Formula & Symmetry & Method & Remark & V/N [Å^3/atom] & expt. \\
\hline
TaNb₂CN₂ & Imm2 & PET-OMat-S (machine-learned potential) & - & 11 & - \\
GaAlNP & R3m & PBE & - & 16 & - \\
Sr₂FePtO₆ & P4/mmm & PBE & - & 12 & - \\
Mg4SeSTe2 & Pm & rSCAN & - & 29 & - \\
α-elemental boron & R-3m & r2SCAN & - & 7 & volume = 7.32 Å³/atom (diffraction) \\
zinc-blende magnesium monosulfide & - & PET-OMat-S (machine-learned potential) & - & 23 & MgS (Fm-3m): volume = 17.61 Å³/atom (diffraction) \\
Mg3AsP & Cmme & PW91 & - & 23 & - \\
ZnCdC₂O₆ & R-3 & PBE+D3 & - & 11 & - \\
HfSSe & P3m1 & MACE-MPA-0+D3(BJ) (machine-learned potential) & - & 23 & - \\
PtSn₄ & Ccce & PBE & - & 25 & volume = 23.39 Å³/atom (diffraction) \\
Ba₂ZrTiO₆ & P4/mmm & rigid-ion Morse (force field) & - & 14 & - \\
Cd5STe4 & R3m & Stillinger-Weber (force field) & - & 32 & - \\
NiAl₂ & Immm & MEAM (force field) & - & 13 & - \\
CaNi2Ge2 & I4/mmm & PET-OMat-S (machine-learned potential) & - & 17 & - \\
Si₄CGe₃ & Cm & PET-MAD-S 1.6 (machine-learned potential) & - & 18 & - \\
Ba₂ZrPbO₆ & I4/m & PBEsol & - & 15 & - \\
epsilon-dititanium nitride & - & rVV10 & - & 13 & volume = 12.37 Å³/atom (diffraction) \\
SnSi2CGe2 & Cm & PBE & - & 19 & - \\
MoSTe & R3m & PET-OMat-S+D3(BJ) (machine-learned potential) & - & 20 & - \\
In₂AlAsSb₂ & Imm2 & r2SCAN & - & 31 & - \\
Cu3Au-type TiPt₃ & - & PBEsol & - & 15 & volume = 14.80 Å³/atom (diffraction) \\
Ag2Nb2N3F3 & C2 & SevenNet-0 (machine-learned potential) & - & 14 & - \\
Sn₅ZnO₆ & Pmm2 & SevenNet-0+D3(BJ) (machine-learned potential) & - & 16 & - \\
CoNiAl₂ & Pmc2₁ & EAM (force field) & doubtful: it relaxed to a cell whose proportions differ from the given one's by over 8% & 12 & - \\